Within r2SCAN, ordered Si1.5Ge0.5C in I-4m2 is found to have a lattice parameter a of 3.285 angstrom, a cell length c of 14.68 angstrom, a D_calc of 3.793 g/cm3, an average nearest-neighbor distance of 1.999 angstrom, a smallest first-neighbour distance of germanium of 2.297 angstrom and a maximum distance from Ge to its first-shell neighbors of 2.297 angstrom.

Within MACE-MPA-0 (machine-learned potential), In4Mo in Im-3m (remark: without LO-TO splitting) is found to have a highest phonon wavenumber at q = 0 (without LO–TO splitting) of 208 cm-1.

scheelite-type calcium molybdate was studied in HSE06, where its calculated VBM–CBM gap equals 4.88 eV. Experimentally, it has a band gap of 3.87 eV (powder, optical band gap).

InAl2GaAsBi3 in Pm (at 3 GPa) was studied in HSE06, where its volume per atom equals 29.3 A^3/atom.

wurtzite ZnSe in P63mc was studied in PBEsol+D3(BJ), where its static ε_r equals 9.6. In the lab, ZnSe (F-43m) shows a static permittivity of 9.1 (clamped).

Within HSE06, AgPdO2 in C2/m is found to have a calculated direct band gap of 1.958 eV.

Within HSE06, PbGe5SiC in Pmm2 is found to have a formation energy of 0.41 eV atom⁻¹.

Within HSE06, Ge2Si3C3 in Pm is found to have a density of states within about 0.2 eV of the Fermi energy of 0.146 states/eV per atom.

GaAu3Ba in I4mm was studied in PBEsol (remark: without LO-TO splitting), where its highest phonon wavenumber at q = 0 (without LO–TO splitting) equals 193 cm-1.

AgY2Mg in Fm-3m was studied in HSE12s, where its density of states within about 0.2 eV of the Fermi energy equals 0.751 states/eV per atom and its Fermi velocity averaged over the Fermi surface equals 4.687 10⁵ m/s.

Within HSE12, K2TeBr3Cl3 in Cm (remark: without LO-TO splitting) is found to have a highest phonon wavenumber at q = 0 (without LO–TO splitting) of 269 cm-1.

Within PBEsol, Al4SiC4 in P63mc (+2.25% uniaxial strain along [11-20]) is found to have a calculated direct band gap of 1.659 eV. Experimentally, unstrained Al4SiC4 (hexagonal wurtzite-type Al4SiC4, P63mc) has a smallest direct gap of 3.2 eV (phase modulated spectroscopic ellipsometry).